{"compound": "Au2Pb", "space_group": "Fd-3m", "system": "-1% biaxial strain in the (001) plane", "method": "GGA-PBEsol", "atomic volume [Å3/atom]": 21, "lab value": "unstrained Au2Pb (Fd-3m): volume = 20.75 Å³/atom (diffraction)"}